DFT results

We ran DFT (r2SCAN) on aluminum orthovanadate (P3121, trigonal) and found that its volume is 15.5 Å3/atom.

We ran band alignment in G0W0 (on r2SCAN's bands) on NaTlAs4O12(011) (C2/m, monoclinic) (remark: about 0.7 eV less on a face of like energy) and found that its G₀W₀ ionisation potential (IP) is 10.06 eV and its one-shot GW electron affinity at the most stable facet is 6.38 eV.

We ran DFT (r2SCAN) on Hf3Au4Sn4 (I-42m, tetragonal) and found that its formation enthalpy is -0.43 eV per atom.

When CsZn4As3 (P4/mmm, tetragonal) is calculated with G0W0 with spin-orbit coupling, the computed band gap is 0.67 eV.

When MnAl35ON35 (P3m1, trigonal) is calculated with DFT (r2SCAN), the bulk modulus B0 is 207 GPa.

When MgThN2 (R-3m, rhombohedral) is calculated with DFT (r2SCAN), the total magnetic moment per atom is 0.00 Bohr magnetons per atom.

We ran DFT (r2SCAN) on Gd2MnN3 (Immm, orthorhombic) and found that its calculated density is 8.57 g/cc, its energy above the convex hull of competing phases is -7 meV per atom and its crystal binding energy relative to isolated atoms is 5.66 eV per atom.

We ran DFT (r2SCAN) on platinum monogermanide (Cmc21, orthorhombic) and found that its formation enthalpy is -0.44 eV per atom. Experiment gives PtGe (Pnma) a formation enthalpy of -90.79 kJ/mol, or -0.4705 eV/atom (direct synthesis calorimetry).

We ran r2SCAN+rVV10 on Li3NbS4 (I-42m) and found that its formation enthalpy is -1.31 eV per atom.

When K4Cu3NiS5 (Pm, monoclinic) is calculated with DFT (r2SCAN), the formation enthalpy is -0.83 eV per atom.

When Ni2Cu7Be8Pb (P4/nmm, tetragonal) is calculated with DFT (r2SCAN) (remark: the magnetic order is undecided), the maximum on-site magnetic moment is 0.18 Bohr magnetons, the μ0M is 0.02 T, the unsigned degree of spin polarisation at EF is 5 % and the FM stabilisation energy against the most favourable competing order is 0.0 meV per magnetic atom.

We ran DFT (r2SCAN) on tricalcium tungstate(11-20) (R3, rhombohedral) (atoms: as cut, against: GaN) and found that its ionization potential (semilocal DFT) is 8.45 eV, its EA (semi-local DFT) is 4.46 eV, its conduction band offset relative to GaN (semilocal DFT) is -0.84 eV, its hole barrier height Φh from GaN (semilocal DFT) is 2.48 eV and its lowest charge injection barrier from GaN with no hybrid-functional correction is -0.84 eV.

When the (013) surface of Nb2N3 (Pnma) is calculated with DFT (LDA), the surface energy γ is 1.98 J m-2.

We ran DFT (r2SCAN) on Pd15As2 (R-3) and found that its computed band gap is 0.00 eV.

When GaSi7Te2 (Cmc21, orthorhombic) is calculated with r2SCAN+D4, the total magnetic moment per atom is 0.00 Bohr magnetons per atom.

When TaRe2(213) (I4/mmm, tetragonal) is calculated with DFT (r2SCAN), the surface energy γ is 3.22 J m-2.

When BaAl4S7(210) (Pmn21, orthorhombic) is calculated with DFT (r2SCAN), the surface energy γ is 0.62 J m-2.

We ran DFT (r2SCAN) on KCaReO5 (P4/nmm, tetragonal) and found that its calculated density is 3.95 g/cc, its energy above the convex hull of competing phases is -1 meV per atom and its crystal binding energy relative to isolated atoms is 5.43 eV per atom.

When BeAl2SnAs4 (Pmn21, orthorhombic) is calculated with r2SCAN+rVV10, the modulus of elasticity in shear is 45 GPa and the Young's modulus is 111 GPa.

We ran DFT (r2SCAN) on SrPd (Cmcm, orthorhombic) and found that its calculated density is 5.94 g/cc, its crystal binding energy relative to isolated atoms is 3.55 eV per atom and its total DOS at the Fermi energy is 0.24 per eV per atom.

We ran r2SCAN+rVV10 on Cs6Ag3Ta2SbTe12 (C2/c, monoclinic) and found that its volume is 40.1 Å3/atom.

We ran PBEsol, with faces that a learned potential relaxed and DFT didn't on Y2NiCuC2 (I4/mmm, tetragonal) (face: (0 0 1)) and found that its nanoparticle formation energy ΔEf at a size of 5 nm, using slab models relaxed only with a machine-learned interatomic potential is -0.009 eV per atom.

When KF (Fm-3m) is calculated with DFT (PBEsol), the modulus of elasticity in shear is 18 GPa and the Young's modulus is 46 GPa. Measurements on it find a shear modulus of 16.88 GPa (rock salt, 298 K, Hill average of single-crystal constants, ultrasonic pulse) and a Young's modulus of 42.58 GPa (NaCl structure, polycrystal, 298 K, Voigt-Reuss-Hill average of single-crystal constants, from single-crystal elastic constants).

When NiAs2O4(110) (P42/mbc, tetragonal) is calculated with r2SCAN+U+rVV10, the surface energy γ is 0.53 J m-2.